pyrophanite (MnO3Ti) (R-3) was studied in HSE06 hybrid DFT (remark: not the ground state), where its volume equals 11 Å³ per atom. As measured, it has a volume of 10.89 Å³/atom (diffraction).

Ba4PPt (P2/m) (under biaxial strain of -0.5% in the (010) plane) was studied in DFT (PBEsol), where its volume equals 45 Å³ per atom.

Within SevenNet-0 (machine-learned potential), alpha-O7V2Zn2 is found to have a volume of 14 Å³ per atom. Experimentally, O7V2Zn2 (C2/m) has a volume of 12.71 Å³/atom (diffraction).

ordered ZnSe0.5Te0.5 (P3m1) was studied in GAM, where its volume equals 28 Å³ per atom.

W2SnS3Se3 (Cm) (-1.6% biaxial strain in the (001) plane) was studied in PET-OMat-S+D3(BJ) (machine-learned potential), where its volume equals 20 Å³ per atom.

Within DFT-LDA, AsSn (P63/mmc) is found to have a volume of 23 Å³ per atom.

Within r2SCAN+SOC, Cu3S2 (R32) is found to have a volume of 15 Å³ per atom.

Gd2O2Se (P-3m1) was studied in HSE06 hybrid DFT, where its volume equals 18 Å³ per atom. As measured, it has a volume of 17.81 Å³/atom (diffraction).

HgP2Rb4 (R-3m) was studied in BEEF-vdW, where its volume equals 42 Å³ per atom.

CuPtZr4 (Cmmm) was studied in MACE-MPA-0 (machine-learned potential), where its volume equals 20 Å³ per atom.

Within DFT (PBEsol), NbO4Sb (P21/c) is found to have a volume of 14 Å³ per atom. As measured, NbO4Sb (Pna21) has a volume of 13.47 Å³/atom (diffraction).

CdHg2Mg3S6 (C2/m) was studied in DFT (PBEsol), where its volume equals 24 Å³ per atom.

SnGeP2 (I-42d) was studied in DFT-LDA, where its volume equals 21 Å³ per atom.

Within r2SCAN meta-GGA, O8Sn3Zr (Cm) is found to have a volume of 14 Å³ per atom.

Within MS2, LiPdSnY (F-43m) is found to have a volume of 19 Å³ per atom.

Within DFT (PBEsol), CoCrFeSi (F-43m) is found to have a volume of 11 Å³ per atom.